Calculated properties

Crystal & Space group & System & Functional & Remark & Result & measured \\
\hline
CoCuAl$_3$(11$\bar{2}$0) surface & R3m, #160 & slab thickness = 8.2 Å & GGA-PBEsol & - & net moment 0.2 μB per atom & - \\
GdIn & R$\bar{3}$m, #166 & - & PET-OMat-S (machine-learned potential) & - & volume 28 Å³ per atom & GdIn (P4/mmm): volume 26.70 Å³/atom (diffraction) \\
Hf$_3$N & P6$_3$22, #182 & neutral Ne interstitial, Hf-rich case, periodic cell with 24 atoms & LDA+SOC & doubtful: it includes the strain energy of another functional's geometry & defect formation energy 4.0 eV & - \\
ZrSnO$_4$(001) surface & C2/c, #15 & slab thickness = 3.8 Å & HISS & - & computed smallest direct gap 5.104 eV & - \\
Ba$_2$CuN$_2$ & I4/mmm, #139 & - & r²SCAN & - & energy of formation -0.5 eV per atom & - \\
YPtZnAl2 & I4mm & - & PET-MAD-S 1.6 (machine-learned potential) & - & bulk modulus 97 GPa & - \\
EuHBr & P4/nmm, #129 & substitutional Se impurity at the Br site, 1 out of 8 & GGA-PBEsol & - & net spin moment of the cell 55 μB; largest spin moment on one atom 6.688 μB & - \\
TiAg$_4$(100) surface & I4/m, #87 & slab thickness = 12.8 Å & vdW-DF-cx & - & work function 4.2 eV & - \\